tetragonal Sc2ZnSi (#123), under 3 GPa pressure | DFT (LDA) | average DOS within approximately ±0.2 eV of the Fermi level 0.624 states/eV per atom | mean carrier speed at the Fermi energy 2.877 10⁵ m/s
rhombohedral lead zirconium oxide (#160) | HSE06@PBE | theoretical minimum direct band gap 4.178 eV
C15 ZrW2, ε_[111] = -1.2%, uniaxial | PET-MAD-S 1.6 (machine-learned potential) | V/N 18.5 A^3/atom; vs expt.: unstrained ZrW2 (Fd-3m): volume 18.36 Å³/atom (diffraction)
hexagonal Cd4As2Se (#187) | r2SCAN+D4 (remark: doubtful: it includes the strain energy of another functional's geometry) | formation energy per atom -0.22 eV atom⁻¹
beta-Si3N4 (P63/m), -2.4% biaxial strain in the (0001) plane | DFT (PBEsol) | low-frequency dielectric constant 8.3; vs expt.: unstrained Si3N4 (β, P63/m): static permittivity 9.12 (at 10 GHz)
cubic yttrium monoxide (YO) (#216), +2% biaxial strain parallel to (110), zero out-of-plane strain | DFT (PBE) | average DOS within approximately ±0.2 eV of the Fermi level 0.808 states/eV per atom | mean carrier speed at the Fermi energy 3.765 10⁵ m/s | E_strain 11.03 meV atom⁻¹ | average in-plane stress (σxx + σyy)/2 (tensile > 0) 4.506 GPa
rhombohedral PbHgS2 (#160) | DFT (LDA) | V/N 22.3 A^3/atom
rhombohedral Ag2TaNbO6 (#148), ε_[0001] = +1%, uniaxial | DFT (PBEsol) | lattice parameter along the a axis 5.450 Å | lattice parameter c 13.96 Å | density 8.122 g/cc | average distance from each atom to its closest neighbor 2.063 Å | minimum distance from Ag to its nearest neighbors 2.344 Å | maximum first-shell Ag–neighbour separation r_max 2.344 Å
hexagonal germanium oxide (GeO2) (#194) | hybrid DFT (HSE06) | theoretical band gap 4.55 eV; vs expt.: GeO2 (rutile, P42/mnm): band gap 4.6 eV
hexagonal TiMoN2 (#194), under 4 GPa pressure | DFT (PBEsol) | V/N 9.5 A^3/atom
rhombohedral Li8ZrO6 (#148) | HSE06@PBE | theoretical minimum direct band gap 7.232 eV
SrCaTi2O6 (P4mm), +2.4% biaxial strain in the (001) plane | DFT (PBEsol) | lattice parameter along the a axis 3.949 Å | lattice parameter c 7.670 Å | density 4.435 g/cc | relative change in the (001) interplanar spacing -2.152 %
ScMn5Sn2C2 (I4/mmm) | MACE-MPA-0 (machine-learned potential) (remark: without LO-TO splitting) | highest Γ-point phonon frequency 520 1/cm
trigonal titania (TiO2) (#152) | rigid-ion Morse (force field) | V/N 19.2 A^3/atom; vs expt.: TiO2 (P42/mnm): volume 10.41 Å³/atom (diffraction)
PbSnS2 (Imma) | DFT (PBEsol) | energy relative to the ordered R-3m structure 1.450 meV atom⁻¹
monoclinic ZrPtCo2Si4 (#6), under 8 GPa pressure | DFT (PBEsol) | density 8.217 g/cc | average distance from each atom to its closest neighbor 2.303 Å | Co-site bond distance averaged over the first neighbor shell 2.409 Å
trigonal Sc2InGaO6 (#164) | DFT (r2SCAN) | theoretical band gap 2.57 eV
rhombohedral Sc4GaN5 (#160) | DFT (PBEsol) | V/N 13.7 A^3/atom
orthorhombic In2AlGaN3As (#38) | PET-OMat-S+D3(BJ) (machine-learned potential) | formation energy per atom -0.16 eV atom⁻¹
orthorhombic Hf5Co9As7 (#38) | DFT (PBE) | net magnetic moment μ 0.37 μB/atom
trigonal InGaAs2 (#156) | PET-OMAD-S (machine-learned potential) | B0 58 GPa
tin(IV) selenide (SnSe2), sheet, in-plane εxx = εyy = +2.4% | revPBE | min. optical phonon freq. at Γ (imag. as negative) 102.0 1/cm
orthorhombic Sn3SiO8 (#65) | DFT (PBEsol) (remark: doubtful) | low-frequency dielectric constant 13.2
rhombohedral NbV2MoS6 (#146), (0001) biaxial strain, ε = +1.5% | DFT (PBEsol) | net magnetic moment μ 0.08 μB/atom
monoclinic Ni4B3 | vdW-DF-C09 | average DOS within approximately ±0.4 eV of the Fermi level 0.434 states/eV per atom
trigonal PbAl2SnO6 (#164), constrained to the PbAl2GeO6 lattice | hybrid DFT (HSE06) | theoretical band gap 0.00 eV
hexagonal LaZn2 (#191) | PET-OMat-S (machine-learned potential) (remark: without LO-TO splitting) | highest Γ-point phonon frequency 159 1/cm
4H-GeC (P63mc), started as P63mc (form 2) | GFN1-xTB (tight binding) | B0 160 GPa
tetragonal Hf2Ag (#139) | DFT (LDA) | V/N 19.3 A^3/atom
hexagonal CoCu2Sn (#187) | PET-OMat-S (machine-learned potential) (remark: not the ground state) | second-order elastic constant C11 91.72 GPa | second-order elastic constant C12 111.2 GPa | second-order elastic constant C13 76.38 GPa | second-order elastic constant C33 141.2 GPa | second-order elastic constant C44 25.41 GPa
ScInAlN3 (Cm) | vdW-DF-C09 | average electron effective mass 0.30 m0
hexagonal Ti3Pb (#194), (0001) biaxial strain, ε = +2.4% | DFT (r2SCAN) | relative change in the (0001) interplanar spacing -1.668 %